| Compound | Symmetry | System | lab value | Theory | Remark | Result |
|---|---|---|---|---|---|---|
| trigonal Ti$_{2}$W$_{3}$CN$_{4}$ | P3m1 | - | - | PET-OMat-S (machine-learned potential) | - | Voigt–Reuss–Hill shear modulus 202.3 GPa; E$_{Hill}$ 500.4 GPa; second-order elastic constant C$_{11}$ 602.1 GPa; second-order elastic constant C$_{12}$ 169.0 GPa; second-order elastic constant C$_{13}$ 152.3 GPa; second-order elastic constant C$_{33}$ 702.1 GPa |
| tetragonal Sr$_{3}$BN$_{3}$ | P4/mmm | - | - | PET-MAD-S 1.6 (machine-learned potential) | - | Voigt–Reuss–Hill shear modulus 27.45 GPa; E$_{Hill}$ 72.70 GPa; second-order elastic constant C$_{11}$ 137.8 GPa; second-order elastic constant C$_{12}$ 27.98 GPa; second-order elastic constant C$_{13}$ 38.25 GPa; second-order elastic constant C$_{33}$ 136.5 GPa |
| B3P2N | P3m1 | - | - | PBEsol | - | Voigt–Reuss–Hill shear modulus 142.6 GPa; E$_{Hill}$ 345.1 GPa; second-order elastic constant C$_{11}$ 360.0 GPa; second-order elastic constant C$_{12}$ 142.2 GPa; second-order elastic constant C$_{13}$ 64.84 GPa |
| monoclinic Fe$_{2}$Pt$_{3}$Ni | C2/m | - | - | PET-OMat-S (machine-learned potential) | - | Voigt–Reuss–Hill shear modulus 116.0 GPa; E$_{Hill}$ 297.6 GPa; Poisson's ratio (Voigt–Reuss–Hill average) 0.282; isotropic aggregate V$_{P}$ 4.900 km s⁻¹; polycrystalline transverse sound velocity 2.698 km s⁻¹; θ$_{D}$ from the mean sound velocity 379.6 K |
| hexagonal ScNiMg | P$\bar{6}$2m | - | - | PET-OMat-S (machine-learned potential) | - | Voigt–Reuss–Hill shear modulus 21.17 GPa; E$_{Hill}$ 58.22 GPa; second-order elastic constant C$_{11}$ 96.71 GPa; second-order elastic constant C$_{12}$ 71.89 GPa; second-order elastic constant C$_{13}$ 66.82 GPa; second-order elastic constant C$_{33}$ 94.61 GPa |
| orthorhombic Al$_{5}$PAs$_{3}$Sb | Imm2 | - | - | PET-OMAD-S (machine-learned potential) | - | Voigt–Reuss–Hill shear modulus 34.43 GPa; E$_{Hill}$ 88.06 GPa; Poisson's ratio (Voigt–Reuss–Hill average) 0.279; Vickers hardness predicted by an empirical model 5.199 GPa; isotropic aggregate V$_{P}$ 5.568 km s⁻¹; polycrystalline transverse sound velocity 3.083 km s⁻¹ |
| tetragonal Ba$_{4}$Mg$_{4}$CuAg$_{3}$ | I4mm | - | - | PET-MAD-S 1.6 (machine-learned potential) | - | Voigt–Reuss–Hill shear modulus 10.31 GPa; E$_{Hill}$ 27.28 GPa; highest phonon frequency at q = 0 for the cell used in the calculation 215.7 cm^-1; Poisson's ratio (Voigt–Reuss–Hill average) 0.323; isotropic aggregate V$_{P}$ 2.913 km s⁻¹; polycrystalline transverse sound velocity 1.490 km s⁻¹ |
| cubic SrCaSc$_{4}$O$_{8}$ | F$\bar{4}$3m | - | - | rigid-ion Morse (force field) | - | Voigt–Reuss–Hill shear modulus 36.17 GPa; E$_{Hill}$ 99.83 GPa; highest phonon frequency at q = 0 for the cell used in the calculation 792.1 cm^-1; energy relative to the composition-weighted average of CaSc$_{2}$O$_{4}$ and SrSc$_{2}$O$_{4}$ in their Fd$\bar{3}$m forms 5.611 meV/atom; Poisson's ratio (Voigt–Reuss–Hill average) 0.380; isotropic aggregate V$_{P}$ 7.112 km s⁻¹ |
| rhombohedral BaSrCuGe | R3m | - | - | PET-MAD-S 1.6 (machine-learned potential) | - | Voigt–Reuss–Hill shear modulus 8.55 GPa; E$_{Hill}$ 22.14 GPa; second-order elastic constant C$_{11}$ 52.89 GPa; second-order elastic constant C$_{12}$ 9.55 GPa; second-order elastic constant C$_{13}$ 4.85 GPa; second-order elastic constant C$_{33}$ 27.49 GPa |
| CrVO4-type InPO$_{4}$ | Cmcm | - | - | r²SCAN | - | Voigt–Reuss–Hill shear modulus 58.13 GPa; E$_{Hill}$ 146.4 GPa; Poisson's ratio (Voigt–Reuss–Hill average) 0.260; isotropic aggregate V$_{P}$ 6.125 km s⁻¹; polycrystalline transverse sound velocity 3.489 km s⁻¹ |
| HgZn2Se3 | Cc | - | - | Stillinger-Weber (force field) | - | Voigt–Reuss–Hill shear modulus 24.45 GPa; E$_{Hill}$ 64.74 GPa; Poisson's ratio (Voigt–Reuss–Hill average) 0.324; isotropic aggregate V$_{P}$ 3.818 km s⁻¹; polycrystalline transverse sound velocity 1.949 km s⁻¹; θ$_{D}$ from the mean sound velocity 224.1 K |
| cubic AlVO$_{4}$ | F$\bar{4}$3m | - | - | LDA+U | - | Voigt–Reuss–Hill shear modulus 19.89 GPa; E$_{Hill}$ 55.94 GPa; second-order elastic constant C$_{11}$ 115.2 GPa; second-order elastic constant C$_{12}$ 90.89 GPa; second-order elastic constant C$_{44}$ 27.65 GPa |
| Mn2Cd2SSe3 | R3m | - | - | SevenNet-l3i5 (machine-learned potential) | not the ground state | Voigt–Reuss–Hill shear modulus 26.21 GPa; E$_{Hill}$ 68.93 GPa; second-order elastic constant C$_{11}$ 97.24 GPa; second-order elastic constant C$_{12}$ 44.06 GPa; second-order elastic constant C$_{13}$ 42.98 GPa; second-order elastic constant C$_{33}$ 104.7 GPa |
| Nb4Cu | Fmmm | - | - | PET-OMAD-S (machine-learned potential) | - | Voigt–Reuss–Hill shear modulus 36.91 GPa; E$_{Hill}$ 102.5 GPa; Poisson's ratio (Voigt–Reuss–Hill average) 0.388; isotropic aggregate V$_{P}$ 4.780 km s⁻¹; polycrystalline transverse sound velocity 2.047 km s⁻¹; θ$_{D}$ from the mean sound velocity 271.1 K |
| In2GaAlSb2P2 | P1 | - | - | PET-OMat-S+D3(BJ) (machine-learned potential) | - | Voigt–Reuss–Hill shear modulus 30.01 GPa; E$_{Hill}$ 76.85 GPa; highest phonon frequency at q = 0 for the cell used in the calculation 421.1 cm^-1; energy relative to the composition-weighted average of In$_{2}$GaAlP$_{4}$ and In$_{2}$GaAlSb$_{4}$ in their I$\bar{4}$ forms 21.76 meV/atom; Poisson's ratio (Voigt–Reuss–Hill average) 0.281; Vickers hardness predicted by an empirical model 4.531 GPa |
| monoclinic NaLiSnO$_{3}$ | C2 | - | - | SevenNet-0 (machine-learned potential) | - | Voigt–Reuss–Hill shear modulus 25.15 GPa; E$_{Hill}$ 66.30 GPa; highest phonon frequency at q = 0 for the cell used in the calculation 635.0 cm^-1; Poisson's ratio (Voigt–Reuss–Hill average) 0.318; isotropic aggregate V$_{P}$ 4.932 km s⁻¹; polycrystalline transverse sound velocity 2.546 km s⁻¹ |
| rhombohedral LaOsH$_{6}$ | R$\bar{3}$m | - | - | MACE-MPA-0 (machine-learned potential) | doubtful: it relaxed to a cell whose proportions differ from the given one's by over 8% | Voigt–Reuss–Hill shear modulus 24.70 GPa; E$_{Hill}$ 65.43 GPa; second-order elastic constant C$_{11}$ 130.1 GPa; second-order elastic constant C$_{12}$ 37.74 GPa; second-order elastic constant C$_{13}$ 26.07 GPa; second-order elastic constant C$_{33}$ 120.8 GPa |
| orthorhombic In$_{5}$GaAs$_{6}$ | C222 | - | - | PBEsol | - | Voigt–Reuss–Hill shear modulus 27.86 GPa; E$_{Hill}$ 71.95 GPa; Poisson's ratio (Voigt–Reuss–Hill average) 0.291; Vickers hardness predicted by an empirical model 4.207 GPa; isotropic aggregate V$_{P}$ 4.125 km s⁻¹; polycrystalline transverse sound velocity 2.239 km s⁻¹ |
| trigonal SnGe$_{4}$Si$_{7}$ | P3m1 | - | - | GFN1-xTB (tight binding) | - | Voigt–Reuss–Hill shear modulus 35.24 GPa; E$_{Hill}$ 91.54 GPa; second-order elastic constant C$_{11}$ 126.6 GPa; second-order elastic constant C$_{12}$ 56.02 GPa; second-order elastic constant C$_{13}$ 43.02 GPa; second-order elastic constant C$_{33}$ 145.8 GPa |
| tetragonal YPd$_{5}$Te | P4/mmm | - | - | PBEsol | - | Voigt–Reuss–Hill shear modulus 38.24 GPa; E$_{Hill}$ 105.1 GPa; second-order elastic constant C$_{11}$ 172.6 GPa; second-order elastic constant C$_{12}$ 115.3 GPa; second-order elastic constant C$_{13}$ 127.9 GPa; second-order elastic constant C$_{33}$ 163.5 GPa |
| Li2Be2PAs | P4mm | - | - | PET-OMat-S (machine-learned potential) | - | Voigt–Reuss–Hill shear modulus 44.94 GPa; E$_{Hill}$ 106.8 GPa; second-order elastic constant C$_{11}$ 156.3 GPa; second-order elastic constant C$_{12}$ 2.02 GPa; second-order elastic constant C$_{13}$ 20.96 GPa; second-order elastic constant C$_{33}$ 115.9 GPa |
| cubic ZrIrCoAl | F$\bar{4}$3m | - | - | PET-OMat-S (machine-learned potential) | - | Voigt–Reuss–Hill shear modulus 60.55 GPa; E$_{Hill}$ 163.5 GPa; second-order elastic constant C$_{11}$ 233.9 GPa; second-order elastic constant C$_{12}$ 155.1 GPa; second-order elastic constant C$_{44}$ 80.77 GPa; Poisson's ratio (Voigt–Reuss–Hill average) 0.350 |
| trigonal RuCu$_{4}$Al$_{3}$ | P3m1 | - | - | MACE-MPA-0 (machine-learned potential) | - | Voigt–Reuss–Hill shear modulus 45.01 GPa; E$_{Hill}$ 120.3 GPa; second-order elastic constant C$_{11}$ 179.2 GPa; second-order elastic constant C$_{12}$ 94.99 GPa; second-order elastic constant C$_{13}$ 84.52 GPa; second-order elastic constant C$_{33}$ 216.2 GPa |
| tetragonal CsKNa$_{2}$Te$_{2}$ | P4mm | - | - | PET-OMat-S (machine-learned potential) | - | Voigt–Reuss–Hill shear modulus 7.27 GPa; E$_{Hill}$ 18.80 GPa; second-order elastic constant C$_{11}$ 28.13 GPa; second-order elastic constant C$_{12}$ 6.10 GPa; second-order elastic constant C$_{13}$ 11.61 GPa; second-order elastic constant C$_{33}$ 21.09 GPa |
| triclinic ordered BaSe$_{1.5}$S$_{0.5}$ | P1 | - | - | MACE-MPA-0 (machine-learned potential) | - | Voigt–Reuss–Hill shear modulus 10.26 GPa; E$_{Hill}$ 27.72 GPa; Poisson's ratio (Voigt–Reuss–Hill average) 0.351; isotropic aggregate V$_{P}$ 3.150 km s⁻¹; polycrystalline transverse sound velocity 1.510 km s⁻¹; θ$_{D}$ from the mean sound velocity 156.9 K |
| monoclinic HfO$_{2}$ | P2$_{1}$/c | at 6 GPa | HfO2 (P21/c) at ambient pressure: shear modulus 109.2 GPa (powder, sonic resonance at room temperature), Debye temperature 484 K (polycrystal, from elastic constants, from sonic-resonance elastic moduli); HfO2 (monoclinic, P21/c) at ambient pressure: Young's modulus 240 GPa (298 K); HfO2 (phase not stated) at ambient pressure: Poisson's ratio 0.25 (bulk value) | PET-OMAD-S (machine-learned potential) | - | Voigt–Reuss–Hill shear modulus 116.7 GPa; E$_{Hill}$ 293.2 GPa; Poisson's ratio (Voigt–Reuss–Hill average) 0.256; isotropic aggregate V$_{P}$ 5.772 km s⁻¹; polycrystalline transverse sound velocity 3.304 km s⁻¹; θ$_{D}$ from the mean sound velocity 492.9 K |
| tetragonal Zr$_{3}$BC$_{3}$ | P4/mmm | - | - | PET-OMAD-S (machine-learned potential) | - | Voigt–Reuss–Hill shear modulus 119.6 GPa; E$_{Hill}$ 297.1 GPa; second-order elastic constant C$_{11}$ 360.9 GPa; second-order elastic constant C$_{12}$ 134.6 GPa; second-order elastic constant C$_{13}$ 55.19 GPa; second-order elastic constant C$_{33}$ 523.3 GPa |
| cubic TiRuRhGe | F$\bar{4}$3m | - | - | MACE-MPA-0 (machine-learned potential) | doubtful: the cell is unstable against strain in DFT | Voigt–Reuss–Hill shear modulus 49.42 GPa; E$_{Hill}$ 138.4 GPa; second-order elastic constant C$_{11}$ 254.1 GPa; second-order elastic constant C$_{12}$ 217.8 GPa; second-order elastic constant C$_{44}$ 93.95 GPa; Poisson's ratio (Voigt–Reuss–Hill average) 0.400 |
| ZnHgSe2 | Cm | - | - | PET-MAD-S 1.6 (machine-learned potential) | - | Voigt–Reuss–Hill shear modulus 20.66 GPa; E$_{Hill}$ 54.84 GPa; highest phonon frequency at q = 0 for the cell used in the calculation 211.9 cm^-1; Poisson's ratio (Voigt–Reuss–Hill average) 0.327; isotropic aggregate V$_{P}$ 3.446 km s⁻¹; polycrystalline transverse sound velocity 1.746 km s⁻¹ |
| tetragonal Mg$_{4}$ZnSn | P4/mmm | - | - | PET-OMAD-S (machine-learned potential) | - | Voigt–Reuss–Hill shear modulus 16.39 GPa; E$_{Hill}$ 43.45 GPa; second-order elastic constant C$_{11}$ 64.34 GPa; second-order elastic constant C$_{12}$ 27.46 GPa; second-order elastic constant C$_{13}$ 30.93 GPa; second-order elastic constant C$_{33}$ 66.82 GPa |
| hexagonal Ti$_{2}$PtCuIn$_{2}$ | P$\bar{6}$m2 | - | - | MACE-MPA-0 (machine-learned potential) | - | Voigt–Reuss–Hill shear modulus 36.09 GPa; E$_{Hill}$ 97.72 GPa; second-order elastic constant C$_{11}$ 203.1 GPa; second-order elastic constant C$_{12}$ 126.7 GPa; second-order elastic constant C$_{13}$ 58.34 GPa; second-order elastic constant C$_{33}$ 148.9 GPa |
| orthorhombic CsNa$_{2}$P | Pmmn | - | - | PET-OMAD-S (machine-learned potential) | - | Voigt–Reuss–Hill shear modulus 7.86 GPa; E$_{Hill}$ 20.10 GPa; Poisson's ratio (Voigt–Reuss–Hill average) 0.278; isotropic aggregate V$_{P}$ 3.014 km s⁻¹; polycrystalline transverse sound velocity 1.670 km s⁻¹; θ$_{D}$ from the mean sound velocity 176.5 K |